DFT results

[r²SCAN] TiFe, thin film exposing the (110) face, about 8 Å thick, with cobalt in place of the outermost iron: mean density of states in a window of roughly ±0.2 eV centred on E_F = 0.500 states/eV per atom
[revPBE+D3] rhombohedral ordered InTe0.5Se0.5 (space group R3m), atomically thin sheet, thickness of 2 layers: calculated direct gap E_g,dir = 0.919 eV
[PBE] monoclinic ordered Ta0.5Nb0.5Al3 (space group C2/m), (010) surface, 3.9-Å-thick slab: average nearest-neighbor distance = 2.657 angstrom, film thickness measured between the outermost atomic centers = 2.046 angstrom, shortest interatomic distance = 2.643 angstrom
[PBE] CaHfO2F2 (space group R3m), (11-20) surface, 7.4 Å film: ionization energy = 5.62 eV
[PBE] trigonal Ga3PAs2 (space group P3m1), Bi incorporated on the As sublattice (Bi_{As}) (site 1 of 2), 25% Bi doping, in-plane biaxial strain of +0.5%, (0001) orientation (pseudocubic {111}): a-axis lattice constant = 4.025 angstrom, c = 10.23 angstrom, mean dopant–neighbour distance over the 4 closest atoms = 2.723 angstrom, relative change in volume per atom = 4.463 %
[PBE] rhombohedral ScZnAlO4 (space group R3m), (11-20) surface, 8.0-Å-thick slab: electron affinity = 2.30 eV
[SevenNet-l3i5 (machine-learned potential)] trigonal ordered In0.25Ga0.75S (space group P3m1), Cd incorporated on the In sublattice (Cd_{In}), substituted fraction x = 1/4 (remark: doubtful: it includes the strain energy of another functional's geometry): ΔE_sub = 1.01 eV
[PET-OMat-S (machine-learned potential)] M'-type YTaO4, neutral interstitial Li atom (Li_{i}), 24-site supercell, all Δμ = 0 relative to the elemental phases: formation energy E_f = 0.30 eV
[PBEsol] Si5C3 (space group P1), neutral Si vacancy (next to 4 C), 32-atom cell, C-rich (remark: doubtful: it relaxed to a cell whose proportions differ from the given one's by over 8%): formation energy E_f = 4.57 eV
[PBE] monoclinic ordered Ge0.5Si0.5O2 (space group P21): cell volume per atom = 15.4 Å^3/atom
[PBEsol] L10 AuCu: formation energy from the elements = -0.06 eV atom⁻¹; vs measured: formation enthalpy -18 kJ/mol (at 320 K, by liquid tin solution calorimetry)
[r²SCAN] CdZn5Se5Te (space group Cm): formation energy from the elements = -0.77 eV atom⁻¹
[PBE] HfTiH4 (space group R-3m), Fe substituting for Ti, 1 in 4: mean density of states in a window of roughly ±0.4 eV centred on E_F = 0.413 states/eV per atom
[PBE+D3(BJ)] monoclinic Ta2W2SSe7 (space group Pm): mean density of states in a window of roughly ±0.4 eV centred on E_F = 0.361 states/eV per atom
[PBE] trigonal ordered In0.25Ga0.75N (space group P3m1), Al incorporated on the Ga sublattice (Al_{Ga}) (site 3 of 3), substituted fraction x = 1/12: a-axis lattice constant = 3.296 angstrom, c = 10.80 angstrom, mean dopant–neighbour distance over the 4 closest atoms = 1.944 angstrom, relative change in volume per atom = -0.573 %
[LDA] orthorhombic AgNO2 (space group Imm2), atomically thin sheet, thickness of 5 layers: ionization energy = 6.46 eV